DFT results

When AuAg2K3As2 [C2/m, no. 12] (+1.2% biaxial strain in the (001) plane) is calculated with r²SCAN, the calculated smallest direct gap is 1.249 eV. We ran GW (G0W0 from r2SCAN) on AuLiBr2 [R-3m, no. 166] and found that its calculated smallest direct gap is 5.275 eV. We ran MN15-L on MoSr2O5 [I4mm, no. 107] and found that its calculated smallest direct gap is 3.128 eV. We ran DSH on LiBGeS4 [I-4, no. 82] and found that its calculated smallest direct gap is 4.672 eV. When TiCaBr6 [R-3, no. 148] is calculated with LC-ωPBE, the calculated smallest direct gap is 7.344 eV and the median energy of the optical transitions is 12.61 eV. We ran rVV10 on C6H8N10O10 [P-1] (-0.8% biaxial strain in the (010) plane) and found that its calculated smallest direct gap is 2.208 eV. When Si2H2Cl4 [P2_1/c, no. 14] is calculated with RS-DDH, the calculated smallest direct gap is 7.440 eV. We ran DD-r2SCANH+SOC on C8H4I2O2 [C2/c, no. 15] (on the lattice of C8H4Br2O2) and found that its calculated smallest direct gap is 5.516 eV. When NaCaScF6 [P3] (on the lattice of NaCaYF6) is calculated with DFT-LDA, the calculated smallest direct gap is 6.012 eV. When Li2CdSiS3Te [Cm] is calculated with MVS, the calculated smallest direct gap is 2.886 eV. When Lu2NbVO8 [C2] (at 4.5 GPa) is calculated with CAM-B3LYP, the calculated smallest direct gap is 7.287 eV and the median energy of the optical transitions is 12.57 eV. When BaBiBS4 [C2/m] is calculated with GGA-PBEsol, the calculated smallest direct gap is 1.765 eV. Measurements on it find a band gap of 2.34 eV (experimental value quoted from Geng et al.). We ran mBJ on MgGeIn2Sb2O8 [Cm] and found that its calculated smallest direct gap is 2.791 eV. We ran HSE on calcium thioaluminate [I422, no. 97] and found that its calculated smallest direct gap is 4.768 eV. Measurements on CaAl2S4 (Fddd) find a band gap of 4.83 eV (single crystal, 13 K, optical absorption). We ran GW (G0W0 from HSE06) on TiZrHf2O8 [C2/m, no. 12] and found that its calculated smallest direct gap is 4.641 eV. When Cu2BiScSe4 [I-42m] is calculated with GGA-PBEsol, the calculated smallest direct gap is 1.152 eV. When PdTe2Br6 [P-1, no. 2] (at 2 GPa) is calculated with r2SCANh, the calculated smallest direct gap is 2.038 eV. We ran r²SCAN on Sn3TiS8 [R-3m, no. 166] and found that its calculated smallest direct gap is 0.926 eV. We ran TASK on SnZnCdMgS4 [I-4, no. 82] and found that its calculated smallest direct gap is 2.749 eV. When CuAg3Se2 [R32, no. 155] is calculated with HSE, the calculated smallest direct gap is 0.891 eV. We ran HSE on CuRbC2 [P4/mmm, no. 123] and found that its calculated smallest direct gap is 3.302 eV and its median energy of the optical transitions is 7.499 eV. When ilmenite CdSnO3 [R-3] (+2% uniaxial strain along [11-20]) is calculated with DFT-LDA, the calculated smallest direct gap is 1.001 eV. Experiment gives unstrained CdSnO3 (ilmenite, R-3) a band gap of 3.07 eV. We ran HSEsol on MgCd5Se2Te4 [P3m1] and found that its calculated smallest direct gap is 1.240 eV. We ran HSE on Al6GaSb4As3 [R3m, no. 160] and found that its calculated smallest direct gap is 0.956 eV.